Calculated properties

When GdN (Fm-3m) is measured, the ordered moment is 7 μB (film, 79.4 nm, for Gd, SQUID saturation magnetisation). BLYP gives gadolinium(III) nitride (GdN) (Fm-3m) a m_spin(Gd) of 6.83 μ_B.
PBE0 gives pyrochlore Sn2Ta2O7 a computed E_g of 3.1 eV.
As measured, TmAs (Fm-3m) has a formation enthalpy of -72.8 kcal/mol (NaCl structure). LAK predicts that rock-salt TmAs (Fm-3m) has an enthalpy of formation of -1.6 eV/atom.
As measured, InSb (F-43m) has a shear modulus of 22.1 GPa (isotropic average of measured elastic constants), a Young's modulus of 61.9 GPa (zincblende, isotropic polycrystal average), a Poisson's ratio of 0.298 (isotropic average of measured elastic constants), a C11 of 67.2 GPa (single crystal, 298 K, adiabatic) and a C12 of 36.6 GPa (single crystal). AM05 predicts that indium monoantimonide (InSb) has a shear modulus (isotropic average) of 21.4 GPa, an isotropic Young's modulus of 54.6 GPa, a Poisson's ratio (polycrystalline average) of 0.275, a stiffness matrix element C11 of 59.5 GPa, a stiffness matrix element C12 of 30.9 GPa and a stiffness matrix element C13 of 30.9 GPa.
PBE0 gives Ni3(BO3)2 (Pnnm) a m_spin(Ni) of 1.73 μ_B.
When LaS (Fm-3m) is measured, a = 5.84 Å (rock-salt). PBE gives rock-salt lanthanum monosulphide a length of lattice vector a of 5.882 Å.
In experiments on Si (Fd-3m), the zone-centre TO phonon is 517 cm⁻¹ and the zone-centre LO phonon is 63 meV (300 K). PET-MAD, harmonic, on a structure that the potential relaxed and DFT didn't predicts that elemental silicon (Si) has a TO phonon wavenumber at the Brillouin zone centre of 510 cm⁻¹ and a LO(Γ) frequency of 510 cm⁻¹.
As measured, LiIn (Fd-3m) has a volume of 19.53 Å³/atom (diffraction). BEEF-vdW predicts that B32 LiIn has a volume of 21 Å³ per atom.